{"formula": "SrPb", "sg": "Cmcm", "xc": "MACE-MPA-0 (machine-learned potential)", "cell volume per atom [Å³/atom]": 37.2, "expt.": "volume 35.66 Å³/atom (diffraction)"}
{"formula": "Ti₃Nb₂C₂N₃", "sg": "Imm2", "case": "-0.75% biaxial strain in the (001) plane", "xc": "DFT-PBEsol", "cell volume per atom [Å³/atom]": 9.9}